Computed values

[mBJ] monoclinic FeAsP (space group P2/m), in the RuAsP lattice: calculated E_gap = 0.51 eV
[EAM (force field)] trigonal Ti5Mo4 (space group P-3m1), (10-10) in-plane biaxial strain of -1.2%: strain energy = 4.472 meV/atom, mean in-plane stress σ∥ (positive = tensile) = -3.639 GPa
[MS1] cubic Rb2AgRuF6 (space group Fm-3m) (remark: doubtful: it includes the strain energy of another functional's geometry): ΔEf = -2.00 eV atom⁻¹
[RPA@r²SCAN] cubic V6RuPd (space group Pm-3): ΔEf = -0.23 eV atom⁻¹
[DFT-HSE06] GePtS2Te2 (space group P-3m1), on the lattice of GeSnS2Te2: calculated E_gap = 0.00 eV
[SevenNet-l3i5 (machine-learned potential)] tetragonal Ti3Fe4Sn (space group P4/mmm): lowest zone-centre optic mode frequency (negative when imaginary) = 76.65 1/cm
[PET-OMAD-S (machine-learned potential)] monoclinic Ga2Al3BAs6 (space group Cm), +2.4% (010) biaxial strain, out-of-plane dimension fixed: strain energy = 13.03 meV/atom, mean in-plane stress σ∥ (positive = tensile) = 3.904 GPa
[DFT-r2SCAN] tetragonal WMn2Ge (space group P4/mmm): N(E) within ~0.2 eV of EF = 0.305 states/eV per atom, ⟨vF⟩ = 4.219 10⁵ m/s
[MACE-MPA-0 (machine-learned potential)] TaWMo4CoIr (space group Pmm2): ΔEf = -0.06 eV atom⁻¹
[DFT-PBEsol] orthorhombic Nb2WCo4Ag (space group Pmmm): average volume per atom = 13.2 Å³ per atom
[SCAN] CrFCl2 (space group Immm), -1% biaxial strain in the (001) plane: net spin moment = 0.75 Bohr magnetons per atom
[DFT-HSE06] tetragonal GdAgOS (space group P4/nmm): C33 = 107.4 GPa, C44 = 22.24 GPa, largest local spin magnetic moment μ_spin = 6.934 μB, Poisson's ratio (Voigt–Reuss–Hill average) = 0.312, speed of sound (longitudinal, polycrystalline) = 4.197 km s⁻¹, polycrystalline transverse sound velocity = 2.194 km s⁻¹
[OFR2] Bi2O2Se (space group I4/mmm), +1.5% uniaxial strain along [100], other dimensions held (remark: doubtful: the result may have an error that comes from the set-up or the analysis): electron band mass = 0.17 m_0; vs experiment: unstrained Bi2O2Se (body-centred tetragonal, I4/mmm): electron mass = 0.14 m_e (single crystal, in the basal plane, 10 K, ARPES)
[PET-OMat-S (machine-learned potential)] orthorhombic Ba2LaAu (space group Pmmn): lowest zone-centre optic mode frequency (negative when imaginary) = 19.60 1/cm
[DFT (LDA)] cubic MnCo (space group Pm-3m), ε_[001] = +1.5%, uniaxial: average volume per atom = 10.8 Å³ per atom
[SOGGA11] tetragonal CaMn2P2 (space group I4/mmm), AFM, alternating (100) planes (remark: doubtful: it includes the strain energy of another functional's geometry): energy relative to the FM-initialized state = 53.29 meV per Mn atom
[DFT-PBEsol] InFeGaF6 (space group C2), spins parallel (remark: doubtful): unit cell dimension c = 5.794 Å
[DFT-HSE06] MgB2GeO6 (space group R-3), at 2 GPa: calculated smallest direct gap = 6.950 eV, median photon energy hν for optical transitions = 14.56 eV
[SOGGA] tetragonal PdSn6 (space group P4/mmm) (remark: doubtful): N(E) within ~0.2 eV of EF = 0.385 states/eV per atom
[PBEsol+DMFT] MnRhP (space group P-62m): calculated E_gap = 0.00 eV
[vdW-DF3-opt2] tetragonal CaAuHg3 (space group I4mm): N(E) within ~0.2 eV of EF = 0.433 states/eV per atom
[SCAN+rVV10] Tl2Ti2O7 (space group C2/m): directionally averaged hole effective mass (harmonic mean) = 1.387 m_0
[PBEsol+DMFT] L12 Ni3Fe (space group Pm-3m), +4.5% biaxial strain in the (111) plane: calculated E_gap = 0.00 eV
[TASK] tetragonal ordered W0.75Mo0.25O3 (space group I4mm), +2.4% axial strain along [100] at fixed cross-section: median photon energy hν for optical transitions = 5.245 eV